Compound; Space group; System; Theory; Remark; Volume [Å³ per atom]; experiment
FeIn2BiO6; No. 146; -; MACE-MPA-0 (machine-learned potential); not the ground state; 13.4; -
CuMgNa2F6; No. 146; -; r²SCAN; -; 11.7; -
D022 Al3Nb; -; -; mBEEF; -; 15.6; -
CaSiN2; No. 122; -; r²SCAN; -; 12.0; CaSiN2 (Pbca): volume 12.11 Å³/atom (150 K, diffraction)
Au2MnCa; No. 225; -; r²SCAN; -; 20.0; -
WO3; No. 113; -; CHGNet 0.3.0 (machine-learned potential); -; 14.5; WO3 (P21/c): volume 13.24 Å³/atom (diffraction)
InMg2SbO6; No. 146; -1% uniaxial strain along [0001]; r²SCAN; -; 11.1; -
CoV11; No. 71; -1.2% uniaxial strain along [001]; MEAM (force field); -; 13.4; -
Ca2Cr2O5; P4/mmm; -; r²SCAN; not the ground state; 11.8; -
Al6NiCo5; No. 65; -; PET-OMat-S (machine-learned potential); -; 11.7; -
V6WFe; Amm2; -0.5% biaxial strain in the (001) plane; SevenNet-l3i5 (machine-learned potential); -; 13.3; -
AgTl2Sb; No. 38; -; PBEsol; -; 27.6; -
V3Ta5; No. 123; -; PBEsol; -; 15.9; -
NiGe2P3; Cm; -; PBEsol; -; 18.3; -
PbGaYSi; No. 123; -; HSE06; -; 22.1; -
SnCdCu2SeTe3; No. 40; -; r²SCAN; -; 28.8; -